DFT results

## Ni3S [Cmcm], +4.5% isotropic strain within the (001) plane
LDA results
electronic DOS in a window of about ±0.2 eV centered on the Fermi energy: 1.196 states/eV per atom

## BeCd3N2O [P4/mmm], same cell size and shape as Ca3BeN2O
HSE06 results
computed energy gap: 0.0 eV

## CaScLi2Ga2 [P-3m1], +1.5% biaxial strain in the (0001) plane
HSE06 results
electronic DOS in a window of about ±0.2 eV centered on the Fermi energy: 0.462 states/eV per atom
energy relative to the unstrained structure: 3.605 meV atom⁻¹
average in-plane stress (σxx + σyy)/2 (tensile > 0): 1.768 GPa

## NO2SrTa [P4mm]
SevenNet-l3i5 (machine-learned potential) results
V/N: 14 Å³/atom

## ClNSrZn [Cm]
PBEsol results
D_calc: 4.824 g/cm^3
avg. NN distance rNN: 2.435 Å
average distance between Zn and its 3 nearest neighbours: 2.159 Å

## SeZn [P63/mmc]
r²SCAN results
V/N: 19 Å³/atom
observed: SeZn (F-43m): volume 22.76 Å³/atom (diffraction)

## Al4HfV2 [I4/mmm], same cell size and shape as HfV2Ga4
HSE03+SOC results
computed energy gap: 0.0 eV

## Al4AuCa2Pt5 [Cmmm], +1.5% strain applied along the [001] axis
PBEsol results
axial stress under uniaxial loading (tensile positive): 3.173 GPa

## Hg3MgO4 [Cmmm]
r²SCAN results
V/N: 13 Å³/atom

## AlS6ScY2 [R3]
TM results
electron effective mass: 1.27 m0

## Ga6Hf2La3Sc [Cmmm]
PET-MAD-S 1.6 (machine-learned potential) results
remark: doubtful: the cell and its end members may not have kept one structure
formation energy referenced to the P4/mmm phases of LaScGa2 and LaHfGa2: 5.067 meV atom⁻¹

## In5P4Sb [Imm2]
LDA results
V/N: 26 Å³/atom

## Ba2Cl2S [P-3m1]
LDA results
ΔHf: -2.5 eV per atom

## Bi2S3Sb2Se3 [R3m]
rVV10 results
ΔHf: -0.3 eV per atom

## C5CrSi3Ti [P3m1]
HSE06 results
max. atomic spin moment ms: 2.108 μ_B

## Al3AsGaP2Sb [Cm]
PBEsol results
computed energy gap: 0.5 eV

## Cl4CsK3 [Cmmm], (010) in-plane biaxial strain of +4.5%, no out-of-plane cell relaxation
HSE06 results
avg. NN distance rNN: 3.241 Å
smallest first-neighbour distance of chlorine: 3.148 Å
d_max from Cl to its first coordination shell: 3.520 Å

## CuNb2 [P4/nmm], same cell size and shape as Nb2Au
HSE06 results
electronic DOS in a window of about ±0.2 eV centered on the Fermi energy: 0.592 states/eV per atom

## L12 TiZn3 [Pm-3m]
PBEsol results
remark: without LO-TO splitting
maximum zone-center phonon frequency (no LO-TO splitting): 268 1/cm

## AlPbSc3 [Pm-3m]
PET-OMAD-S (machine-learned potential) results
lowest zone-center optical phonon frequency (negative if imaginary): 31.14 1/cm

## Ge4Pd3PtTi4 [P-43m]
HSE06 results
formation energy referenced to the F-43m phases of TiPtGe and TiPdGe: 1.315 meV atom⁻¹

## Mg3PCl3 [Pm-3m]
PET-OMat-S (machine-learned potential) results
polycrystalline P-wave velocity: 6.486 km/s
polycrystalline transverse sound velocity: 3.844 km/s
Debye temperature from elastic wave velocities: 462.7 K

## Ag3AuCsRbSb2 [Cm]
N12 results
mh* (harmonic average over directions): 0.367 m0

## AgAl2CuO4 [P-6m2], (0001) in-plane biaxial strain of -3.6%, no out-of-plane cell relaxation
r²SCAN results
energy relative to the unstrained structure: 37.66 meV atom⁻¹
average in-plane stress (σxx + σyy)/2 (tensile > 0): -17.45 GPa